First-principles data

r²SCAN+rVV10 gives KMo6S6 (space group P-6, #174) a V/N of 21.6 A^3/atom.
r²SCAN+rVV10 gives Ba2SiP4 (space group I-42d, #122) a V/N of 25.8 A^3/atom.
r²SCAN+rVV10 predicts that KZrS2 (space group R-3m, #166) has a V/N of 22.2 A^3/atom.
r2SCAN gives Lu2B2N (space group R-3m, #166) a V/N of 12.0 A^3/atom.
r2SCAN gives CuTeCl (space group Cmcm, #63) a V/N of 25.8 A^3/atom.
PBE gives CaSn3 (space group Pm-3m) a V/N of 27.2 A^3/atom. In experiments on it, the volume is 26.49 Å³/atom (diffraction).
r2SCAN gives Zr3IrGa5 (space group P-62m, #189) a V/N of 17.3 A^3/atom.
r2SCAN predicts that Sr2Pt (space group Fm-3m, #225) has a V/N of 33.1 A^3/atom.